Q: What does r²SCAN give for Rb2Al2H3 (space group C2/m)?
A: The cell volume per atom is 22.6 A^3/atom.

Task: estimate the r2SCAN+rVV10 result for MoSeCl3 (space group C2/c).
Answer: cell volume per atom 24.2 A^3/atom
Measurements on it find a volume of 24.53 Å³/atom (293 K, diffraction).

Q: What does PBE give for Sc7As3 (space group No. 186)?
A: The cell volume per atom is 21.1 A^3/atom.

Task: estimate the r2SCAN+rVV10 result for Tl2IBr (space group No. 225).
Answer: cell volume per atom 33.8 A^3/atom

Q: What does r2SCAN+U give for Ni3Mn2TiO8 (space group No. 8)?
A: The cell volume per atom is 9.9 A^3/atom.

Task: estimate the r2SCAN+U result for Na2FeO3 (space group No. 9).
Answer: cell volume per atom 12.3 A^3/atom

Q: What does r2SCAN+rVV10 give for Br2O5 (space group No. 14)?
A: The cell volume per atom is 15.7 A^3/atom.

Q: What does r²SCAN give for NiFe2SnS6 (space group No. 164)?
A: The cell volume per atom is 20.7 A^3/atom.

Q: What does PBEsol give for Ag2NiO2 (space group No. 166)?
A: The cell volume per atom is 11.7 A^3/atom.
In the lab, Ag2NiO2 (R-3m) shows a volume of 11.82 Å³/atom (diffraction).

Task: estimate the PBE result for Na3InO3 (space group No. 2).
Answer: cell volume per atom 15.5 A^3/atom

Task: estimate the PBE result for CaBeF4 (space group No. 88).
Answer: cell volume per atom 11.3 A^3/atom

Task: estimate the r2SCAN+rVV10 result for ReOCl3 (space group No. 14).
Answer: cell volume per atom 22.1 A^3/atom

Task: estimate the r²SCAN result for RbMnCrTe2 (space group No. 119).
Answer: cell volume per atom 30.1 A^3/atom

Q: What does HSEsol give for RaBaTi2Se6 (space group No. 156)?
A: The cell volume per atom is 25.8 A^3/atom.

Task: estimate the PBE result for thenardite (Na2SO4).
Answer: cell volume per atom 13.2 A^3/atom
When Na2SO4 (Fddd) is measured, the volume is 12.67 Å³/atom (diffraction).

Q: What does r2SCAN+U give for Rb3NiF6 (space group No. 87)?
A: The cell volume per atom is 17.9 A^3/atom.